SCAN+rVV10 predicts that C8H12P4 (space group P-1) (remark: doubtful) has a m_e* of 2.32 m_0.
G0W0+BSE gives AsF5H2Te (space group P21) (remark: doubtful: the cells may differ in a second way, such as a distortion that only some of them made, so their differences needn't come from the stated change) an E_B of the lowest-lying direct exciton of 1.967 eV, a lowest optically allowed excitonic transition energy of 4.902 eV and a n(589 nm) with excitonic effects of 1.623.
HSE06 hybrid DFT predicts that Ti (space group Pm-3n) has a cell volume per atom of 18 A^3/atom. In the lab, Ti (P63/mmc) shows a volume of 17.66 Å³/atom (diffraction).
DFT (PBEsol) predicts that Rb2KAu3Bi2 (space group R-3m) (+4.5% shear strain between [0001] and [11-20]) has a hole eff. mass (directional harmonic avg.) of 0.321 m_0, an E(ε) − E(0) of 1.578 meV/atom and a shear stress of 0.352 GPa.